Simulation summary

GGA-PBEsol gives MgHg4S4Te in I-4m2 an average volume per atom of 26.5 Å³/atom.
GGA-PBEsol predicts that RhCo2 in Fd-3m has a density of states within about 0.4 eV of the Fermi energy of 1.186 states/eV per atom, a spin polarization near the Fermi level of -66.33 % and a max. atomic spin moment m_s of 1.904 μB.
TASK gives a neutral Fr vacancy in FrLiWO4 in I-4 (28-atom cell) a total magnetic moment per cell of 1 μB and a max. atomic spin moment m_s of 0.083 μB.
GAM predicts that P substituting for C in Y5C in R-3m (1 in 4) has a density of states within about 0.4 eV of the Fermi energy of 1.312 states/eV per atom.
OFR2 gives Zr4NbGa3 in I4/mcm a density of states within about 0.4 eV of the Fermi energy of 0.962 states/eV per atom.
WC gives the (001) surface of Ta2W in I4/mmm (4.9 Å film) a WF of 3.71 eV.
rev-vdW-DF2 gives Pb2CdO2Cl2 in C2/m a hole effective mass (harmonic mean over directions) of 1.330 m_0.
HSE06 hybrid DFT gives CuO2Br(11-20) surface in R-3m (d_slab = 4.7 Å) a magnetization M of 0.17 Bohr magnetons per atom.
MACE-MPA-0 (machine-learned potential) gives a sulfur dopant on a nitrogen site (site 2 of 8) in ordered Sc0.5In0.5N in R3m (1-in-24 replacement) a substitution energy of 0.50 eV.
HSE06 hybrid DFT predicts that a rubidium dopant on a barium site (12-fold site) in Ba8Sr6Ir in R-3 (1-in-16 replacement) has a substitution energy of 0.32 eV.
r²SCAN+rVV10 gives BaZnCr2O8 in R-3 a calculated width of the largest electronic gap close to E_F of 2.890 eV and a calculated highest occupied to lowest unoccupied eigenvalue gap of 2.890 eV.
HSEsol gives a bismuth dopant on a tin site (site 2 of 2) in CdSn3Se4 in P4/mmm (1-in-12 replacement) a density of states within about 0.4 eV of the Fermi energy of 0.159 states/eV per atom.
HSE06 hybrid DFT predicts that HgTlInPbBr4 in Cm has a calculated band gap of 1.91 eV.
HISS predicts that La4AlGa3O12 in P-1 (remark: doubtful) has a hole effective mass (harmonic mean over directions) of 1.181 m_0.
GGA-PBEsol gives Hg substituting for Cd in zinc-blende CdSe in F-43m (1 in 16) a substitution energy of 0.75 eV.
MACE-MPA-0 (machine-learned potential) predicts that ordered InSe0.5S0.5 in Pmn21 has an average volume per atom of 27.0 Å³/atom.
rVV10 gives TiSi in Cmmm an average volume per atom of 14.7 Å³/atom.
SCAN+rVV10 predicts that a neutral selenium-site vacancy (site 1 of 4) in NaCr5Se8 in C2/m (calculated in a cell of 28 atoms) has a total magnetic moment per cell of 32 μB and a max. atomic spin moment m_s of 3.550 μB.
r2SCAN meta-GGA gives cubic Laves phase PuIr2 a density of states within about 0.4 eV of the Fermi energy of 1.564 states/eV per atom, a spin polarization near the Fermi level of 68.81 % and a max. atomic spin moment m_s of 5.024 μB.
DFT-LDA predicts that a neutral lanthanum-site vacancy (14-fold site) in La5Co2Ge in Fmmm (32-atom supercell, referenced to the pure elements) (remark: doubtful: it includes the strain energy of another functional's geometry) has a formation energy E_f of 1.12 eV.
optB86b-vdW predicts that Pb2SnSe3(100) surface in Cmmm (d_slab = 9.1 Å) has an ionisation energy of 4.31 eV.
r2SCAN meta-GGA predicts that V5Cr4(100) surface in I4/mmm (d_slab = 8.7 Å) has an average nearest-neighbor distance ⟨d_NN⟩ of 2.408 Å, a film thickness (nucleus to nucleus) of 7.453 Å and a minimum distance between any two atoms of 2.284 Å.
GGA-PBEsol predicts that Y3GeTe2(100) surface in Immm (d_slab = 4.2 Å) has a density of states within about 0.2 eV of the Fermi energy of 0.601 states/eV per atom.
r2SCAN meta-GGA gives the (11-20) surface of TiCrC in R3m (10.3 Å film) a surface energy σ of 2.94 J m⁻².
HSEsol gives the (010) surface of KRuPb2O6 in P21/c (12.5 Å film) a magnetization M of 0.16 Bohr magnetons per atom.
GGA-PBEsol predicts that Ta3Ru4Al(11-20) surface in R-3m (d_slab = 4.4 Å) has a surface energy σ of 2.45 J m⁻².
SevenNet-l3i5 (machine-learned potential) predicts that the neutral scandium self-interstitial in Sc3O in P63/mcm (24-atom supercell, O-rich conditions) has a formation energy E_f of 5.50 eV.
r2SCAN meta-GGA gives double perovskite Ba2CaTeO6(110) surface (d_slab = 5.9 Å) an ionisation energy of 5.23 eV.
HSE12 gives the (010) surface of In2SnMoO8 in Cmmm (10.4 Å film) an ionisation energy of 8.33 eV.
r²SCAN+D3(BJ) gives InGa5Te3Se3 in Cm a lattice parameter along the a axis of 17.15 Å, a lattice constant b of 3.968 Å, a cell length c of 10.42 Å, a crystallographic density D_x of 5.239 g/cm³, an average nearest-neighbor distance ⟨d_NN⟩ of 2.512 Å and a lattice parameter β (conventional cell) of 104.3 deg.
rev-vdW-DF2 predicts that a neutral Nb-on-Ta antisite in TaNbC2 in P4/nmm (32-atom cell) has a density of states within about 0.4 eV of the Fermi energy of 0.345 states/eV per atom.
HSE06 hybrid DFT gives NaCl-type ScAs(001) surface (d_slab = 8.1 Å) a calculated band gap of 0.00 eV. In the lab, bulk ScAs (Fm-3m) shows a band gap of 0 eV (metallic, no gap).